Crystal & Space group & Case & Functional & Remark & Result & measured \\
\hline
AlAsO4 & I-4 & - & DFT (r2SCAN) & - & E_f -2.16 eV atom⁻¹ & AlAsO4 (P3121): formation enthalpy = -1431.1 kJ/mol (298.15 K) \\
BaTa₂S₄ & Pmm2 & - & Pollmann-Büttner model on r2SCAN+rVV10, with the ions' screening & - & phonon-screened direct-exciton binding energy E_b 0.0228 eV; radius of the direct exciton with lattice screening 22.1 Å & - \\
Y2Co2I & P63/mmc & - & r2SCAN+rVV10 & - & width of the energy window where the principal components of Re ε differ in sign 0.17 eV; metric chroma (C*) 1; CIELAB lightness 72; redness (a*) 0.00; b* value 1; minimum plasma frequency over polarization directions 0.46 eV & - \\
BiSbO₂S & Cmcm & - & DFT (r2SCAN) & - & density ρ 7.71 g/cm³; E_compound − E_competing phases 51 meV per atom; cohesive energy E_c 3.72 eV atom⁻¹ & - \\
Ca(SCN)₂ & P-4m2 & - & DFT (r2SCAN) & without LO-TO splitting & ω_max(Γ) 2063 1/cm & - \\
RhBi₂ & C2/m & - & r2SCAN+rVV10 & - & net magnetization 0.00 Bohr magnetons per atom & - \\
SrHf₃S₆ & C2/m & - & DFT (r2SCAN) & - & density ρ 5.61 g/cm³; E_compound − E_competing phases -7 meV per atom; cohesive energy E_c 5.81 eV atom⁻¹; electronic DOS g(E_F) 0.34 per eV per atom & - \\
SrTl2Al2 & I4/mmm & - & r2SCAN+rVV10 & - & density ρ 7.01 g/cm³; cohesive energy E_c 2.95 eV atom⁻¹; electronic DOS g(E_F) 0.306 per eV per atom & - \\
Na₂Te & Fm-3m & - & r2SCAN with spin-orbit coupling & - & valley splitting energy at the top of the valence band with the r2SCAN meta-GGA 0.000 meV & - \\
CsSnCl₃ & R3c & - & DFT (r2SCAN) & - & atomic volume 35.4 A^3/atom & CsSnCl3 (Pm-3m): volume = 33.35 Å³/atom (diffraction) \\
claudetite (As2O3) & P21/c & - & r2SCAN+D4 & - & frequency of the softest optical mode at the Brillouin-zone center 31 1/cm; max. Gamma-point phonon frequency (incl. LO/TO splitting) 858 1/cm; lowest principal value of static ε_r 6.13 & - \\
GePH & P3m1 & - & a calculation of masses (PBEsol's bands fitted to HSE06's, with spin-orbit coupling) & - & assured conduction-band density of states effective mass at the HSE06 level 1.18 m_e & - \\
CaAuGa & Pnma & - & DFT (r2SCAN) & - & atomic volume 21.2 A^3/atom & volume = 21.31 Å³/atom (diffraction) \\
NaAlTe₂ & I4/mcm & - & r2SCAN+rVV10 & without LO-TO splitting & ω_max(Γ) 346 1/cm & - \\
In₂GaAlO₆ & P-6m2 & - & hybrid DFT (HSE06) & - & E_f -2.07 eV atom⁻¹ & - \\
CH₂N₂ & Fdd2 & - & DFT-PBEsol & - & density ρ 2.58 g/cm³ & - \\
Sr₄C₁₃P₂ & P-3 & - & r2SCAN+rVV10 & - & width of the transparency window above the lowest plasmon 0.00 eV; width of the energy window where the principal components of Re ε differ in sign 1.26 eV; metric chroma (C*) 18; CIELAB lightness 42; redness (a*) 5; b* value -17 & - \\
ZrNbGaC & P-6m2 & - & DFT (r2SCAN) & - & net magnetization 0.00 Bohr magnetons per atom & - \\
ZrTiTlC & P-3m1 & - & PBEsol with the coupling to phonons & - & linear specific heat coefficient 3.16 mJ/(mol K²) & - \\
Cs2SrI4 & I4/mmm & - & r2SCAN+rVV10 & - & atomic volume 54.3 A^3/atom & - \\
Ti₄O₅ & I4/m & - & r2SCAN+rVV10, for the best-conducting or the mean polarisation & - & lowest plasmon energy (best-conducting or mean polarization) 3.64 eV & - \\
CaRh₂Si₂ & I4/mmm & - & phonons alone in PBEsol, at 300 K & - & 300 K mean free path of conduction electrons 15.3 nm & - \\
Rb₃(CO₃)F & R-3c & - & DFT (r2SCAN) & - & E_f -2.12 eV atom⁻¹ & - \\
TlBH₄ & P4/nmm & - & hybrid DFT (HSE06) & - & theoretical smallest valence-to-conduction band separation at the same k-point 4.93 eV & - \\
ilmenite-type MgTiO₃ & - & temperature: 600 & Boltzmann equation in PET-MAD, on a structure that the potential relaxed and DFT didn't & - & directionally averaged lattice contribution to the thermal conductivity at 600 K (MLFF + BTE) 6.13 W/(m·K); lattice contribution to the thermal conductivity at 600 K, maximum over all directions (Boltzmann transport, machine-learnt potential) 6.34 W/(m·K); phonon thermal conductivity κ_ph in the direction where it is lowest, from the Boltzmann equation with an ML potential at 600 K 5.71 W/(m·K); ratio of largest to smallest principal lattice thermal conductivity at 600 K from the phonon Boltzmann equation with a machine-learnt potential 1.11; mean phonon thermal conductivity κ_ph at 600 K for isotopically pure material (Boltzmann transport, machine-learned force field) 6.16 W/(m·K); mean ratio of phonon linewidth to phonon frequency at 600 K from the Boltzmann equation with MLIP force constants 4.1 % & - \\
Ag₂PbO₂ & C2/c & - & hybrid DFT (HSE06) & - & theoretical smallest valence-to-conduction band separation at the same k-point 2.64 eV & - \\
MgCr₄SiB₄ & Cmmm & - & DFT (r2SCAN) & - & net magnetization 0.00 Bohr magnetons per atom & - \\
CaBeAl₃ & I4mm & - & phonons alone in r2SCAN, at 300 K & - & electron mean free path λ at 300 K (r2SCAN) 23.4 nm & - \\
Ba2Pb2Al2O7 & P-3m1 & - & hybrid DFT (HSE06) & - & theoretical smallest valence-to-conduction band separation at the same k-point 4.30 eV; density ρ 6.48 g/cm³; E_compound − E_competing phases 3 meV per atom & - \\
SrGa₂P₂ & P6₃/mmc & - & DFT (r2SCAN) & - & E_f -0.79 eV atom⁻¹ & - \\
Pt₄Zn₃Al & I4/mmm & - & DFT (r2SCAN) & - & intrinsic (phonon-limited) resistivity along the easy transport direction at 300 K 2.78 uOhm cm; electrical resistivity anisotropy ratio (max/min) 1.80; ρ_ph(77 K) from Ziman's formula with r2SCAN 0.72 uOhm cm; r2SCAN relative temperature coefficient of the electron-phonon resistivity, d(ln ρ)/dT, at 300 K 0.36 % per K; electron transport lifetime τ_tr at 300 K (Drude model, r2SCAN) 24.6 fs; intraband plasma energy at the r2SCAN level 7.11 eV & - \\
WTeO₆ & R-3 & temperature: 300 & Boltzmann equation in PET-MAD, on a structure that the potential relaxed and DFT didn't & - & directionally averaged lattice contribution to the thermal conductivity at 300 K (MLFF + BTE) 25.51 W/(m·K); lattice contribution to the thermal conductivity at 300 K, maximum over all directions (Boltzmann transport, machine-learnt potential) 31.40 W/(m·K); phonon thermal conductivity κ_ph in the direction where it is lowest, from the Boltzmann equation with an ML potential at 300 K 22.56 W/(m·K); ratio of largest to smallest principal lattice thermal conductivity at 300 K from the phonon Boltzmann equation with a machine-learnt potential 1.39; mean phonon thermal conductivity κ_ph at 300 K for isotopically pure material (Boltzmann transport, machine-learned force field) 25.74 W/(m·K); mean ratio of phonon linewidth to phonon frequency at 300 K from the Boltzmann equation with MLIP force constants 1.3 % & - \\